When CuPt-ordered Ga2PAs(11-20) surface (d_slab = 4.0 Å) is calculated with PBE+D3(BJ), the ionization energy is 5.44 eV. We ran MS2 on a sheet of 2H-CdI2 in P-3m1 (1 layer) and found that its ionization energy is 6.51 eV. We ran GGA-PBEsol on a slab cut parallel to the (111) plane of cesium hexachlorogermanate (~11 Å thick, outermost Cs replaced by Cu) and found that its ionization energy is 6.65 eV. When the (10-11) surface of α-Ga2O3 in R-3c (6.3 Å film) is calculated with HSE06@PBE, the ionization energy is 8.91 eV. We ran HSE06@PBE on a freestanding sheet of MoWS3Se in Pm, #6 (2-layer stack) (remark: doubtful) and found that its ionization energy is 5.73 eV. We ran GGA-PBE on GeSiCSn(11-20) surface in R3m, #160 (d_slab = 7.5 Å) and found that its ionization energy is 4.42 eV. We ran GGA-PBE on cesium oxide(11-20) surface in R-3m, #166 (d_slab = 10.7 Å) and found that its ionization energy is 2.11 eV. We ran WC on rock-salt sodium chloride(110) surface (d_slab = 7.9 Å) and found that its ionization energy is 6.31 eV. Experiment gives NaCl (Fm-3m) an ionisation energy of 8.54 eV (photoelectric threshold). We ran PBE+D3(BJ) on the (11-20) surface of In2GaN2As in P3m1 (5.4 Å film) and found that its ionization energy is 4.66 eV. When pyrite-type platinum diphosphide(001) surface in Pa-3, #205 (d_slab = 5.7 Å) is calculated with GGA-PBEsol, the ionization energy is 5.44 eV. When hafnium titanate(010) surface in P21212, #18 (d_slab = 10.1 Å) is calculated with HSE, the ionization energy is 7.80 eV. We ran DFT-LDA on a freestanding sheet of indium monosulfide in C2/m, #12 (3-layer stack) and found that its ionization energy is 5.92 eV. We ran PBE0@PBE on AlGa2PAs2(11-20) surface in P3m1, #156 (d_slab = 6.0 Å) and found that its ionization energy is 6.03 eV. When a freestanding sheet of tin platinum sulfide (SnPtS4) in C2/m, #12 (layer number N = 1) is calculated with rev-vdW-DF2, the ionization energy is 6.26 eV. We ran GGA-PBEsol on wurtzite aluminum arsenide(11-20) surface in P63mc, #186 (d_slab = 8.1 Å) and found that its ionization energy is 5.54 eV. In the lab, AlAs (F-43m) shows an ionisation energy of 6 eV. We ran PBE0@PBE on rock-salt rubidium bromide(110) surface in Fm-3m, #225 (d_slab = 7.4 Å) and found that its ionization energy is 6.58 eV. When WSBr(001) surface in F-43m, #216 (d_slab = 5.0 Å) is calculated with PW91, the ionization energy is 4.47 eV. When CdSe2O5(001) surface in C2/c, #15 (d_slab = 13.1 Å) is calculated with WC, the ionization energy is 6.57 eV. We ran DFT-LDA on a sheet of W2MoS3Se3 in Cm (2 layers) (remark: doubtful) and found that its ionization energy is 5.60 eV. We ran LAK on SnGe2O6(001) surface in C2/c, #15 (d_slab = 5.3 Å) and found that its ionization energy is 7.13 eV. When the (0001) face of quartz (silica) in P3221, #154 (d_slab = 7.3 Å) is calculated with HSE06@PBE, the ionization energy is 9.88 eV. As measured, SiO2 (amorphous) has an ionisation energy of 9.4 eV. We ran GGA-PBEsol on the (100) face of barium calcium arsenide (BaCa2As2) in Cmc21, #36 (d_slab = 6.9 Å) and found that its ionization energy is 3.49 eV. When BiSbSe3(100) surface in Pnma, #62 (d_slab = 5.8 Å) is calculated with WC, the ionization energy is 5.37 eV. We ran SCAN on diamond cubic silicon(110) surface (17.4 Å film with H-terminated surfaces) and found that its ionization energy is 4.86 eV. We ran r²SCAN on the (10-11) surface of CaMg2Sb2 in P-3m1 (14.2 Å film) and found that its ionization energy is 5.15 eV. We ran PBEsol+D3(BJ) on AlGaAsSb(11-20) surface in R3m, #160 (d_slab = 8.4 Å) and found that its ionization energy is 4.93 eV. When ferrous metasilicate(001) surface in C2/c, #15 (d_slab = 9.9 Å) is calculated with GGA-PBE, the ionization energy is 4.90 eV. When the (110) face of scandium indium nitride (ScInN2) in P4/mmm, #123 (d_slab = 6.8 Å) is calculated with HSE, the ionization energy is 4.13 eV. We ran DFT-LDA on GeSi5(11-20) surface in P3m1, #156 (3.9 Å film with H-terminated surfaces) and found that its ionization energy is 5.01 eV. We ran DFT-LDA on a slab cut parallel to the (001) plane of lithium fluoride (~10 Å thick, outermost Li replaced by Na) and found that its ionization energy is 6.44 eV. When zinc-blende indium arsenide(110) surface (d_slab = 10.9 Å) is calculated with GGA-PBE, the ionization energy is 4.86 eV. Measurements on it find an ionisation energy of 5.42 eV ((110) face). When the (010) surface of AlBN2 in Pmc21 (5.0 Å film) is calculated with GGA-PBE, the ionization energy is 6.11 eV.